DFT results

formula, symmetry, case, lab value, theory, remark, result
BaCaTiSnO₆, I4̄, -, -, revPBE, doubtful: it includes the strain energy of another functional's geometry, ΔEf -2.50 eV/atom
In₃Al₃AsSb₅, Pmm2, -, -, GGA-PBEsol, -, mean atomic volume 30.6 Å^3/atom
ordered PbS₀.₅Se₀.₅, -, 2D form, -, r2SCAN+rVV10, doubtful, hole effective mass mh* harmonically averaged over directions 0.226 m0
GeSi₃C₃Sn, P3m1, pressurized to 6 GPa, -, WC, -, average DOS within approximately ±0.2 eV of the Fermi level 0.230 states/eV per atom
orthorhombic LaLuO₃, -, -, -, MACE-MPA-0+D3(BJ) (machine-learned potential), -, mean atomic volume 14.3 Å^3/atom
wurtzite CdO, -, -, -, DFT-LDA, doubtful, Voigt–Reuss–Hill shear modulus 14.65 GPa; isotropic Young's modulus in the Voigt–Reuss–Hill (VRH) scheme 42.07 GPa; C11 144.2 GPa; C12 114.6 GPa; C13 100.6 GPa; C33 107.5 GPa
SbVTe₄, Pmn2₁, -, -, vdW-DF-C09, -, average DOS within approximately ±0.4 eV of the Fermi level 0.731 states/eV per atom
Sb₂Se₃, -, "2D form, in-plane strain: +2%, biaxial", -, GGA-PBE, -, EA 4.61 eV
ordered Hf₁.₅Ti₀.₅NbN₃, C2/m, uniaxial [001] strain of -3%, -, r²SCAN, -, cell length a 13.75 Å; unit-cell parameter b 3.188 Å; lattice constant c 6.098 Å; mass density 10.91 g/cm³; mean nearest-neighbour distance 2.182 Å; minimum first-shell coordination distance d_min of Hf 2.155 Å
V₃Si, P6₃/mmc, -, -, DFT-LDA, -, average DOS within approximately ±0.2 eV of the Fermi level 1.536 states/eV per atom; maximum site-projected spin moment 0.000 μB; spin polarization near the Fermi level -4.01 %
Lu3C2I, P-3m1, -, -, GGA-PBE, doubtful, hole effective mass mh* harmonically averaged over directions 0.275 m0
ordered In₀.₇₅Ga₁.₂₅NAs, P3m1, uniaxial [11̄00] strain of +0.75%, -, PET-MAD-S 1.6 (machine-learned potential), -, strain energy Es 0.234 meV atom⁻¹; uniaxial stress (tension positive) 0.590 GPa
WTe₂, -, "2D form, +0.8% in-plane uniaxial strain perpendicular to the shortest lattice vector", -, PW91, -, IP 4.78 eV
CdHgAsCl, P3m1, -, -, r2SCAN+D3(BJ), -, average DOS within approximately ±0.2 eV of the Fermi level 0.136 states/eV per atom
CuZr, Cm, -2.4% biaxial strain in the (100) plane, -, GGA-PBE, -, average DOS within approximately ±0.2 eV of the Fermi level 0.956 states/eV per atom
ordered Hf₀.₅Ti₀.₅Ge, Cmmm, uniaxial [010] strain of -1.5%, -, vdW-DF-C09, -, calculated band gap 0.00 eV
orthorhombic tridymite (SiO2), C2221, +1.5% uniaxial strain along [010], unstrained SiO2 (C2221): volume = 15.08 Å³/atom (diffraction), SevenNet-0+D3(BJ) (machine-learned potential), -, mean atomic volume 14.8 Å^3/atom
ZrGeSi₄N₈, R3m, "ε_biax = +2% in the (112̄0) plane, all other strains zero", -, GGA-PBE, -, strain energy Es 11.39 meV atom⁻¹; average in-plane stress (σxx + σyy)/2 (tensile > 0) 8.896 GPa
EuMoBC, Pnma, -, -, PBE+U, -, total magnetic moment per atom 1.74 μ_B/atom
Pb₅HgSTe₅, Cm, -, -, PBE0@PBE, -, calculated band gap 1.75 eV
PbZrO₃, Amm2, uniaxial [010] strain of -1%, -, r²SCAN, -, hole effective mass mh* harmonically averaged over directions 0.615 m0; strain energy Es 0.929 meV atom⁻¹; uniaxial stress (tension positive) -1.887 GPa
ordered PbSe₀.₅Te₀.₅, P4mm, -, "PbSe0.5Te0.5 (alloy, Fm-3m): band gap = 0.3 eV (300 K, optical gap)", HSE06@PBE, -, calculated direct band gap 0.681 eV
TiSiO₄, Cmmm, uniaxial [100] strain of -1.5%, "Ti0.5Si0.5O2 (alloy): static permittivity = 23 (sol-gel film calcined at 600 C, 0.5 kHz to 13 MHz, approximate)", GGA-PBE, doubtful, total (electronic + ionic) dielectric constant 77.2
AlNbO4, P21/c, at 3 GPa, -, HSE06@PBE, -, calculated direct band gap 4.260 eV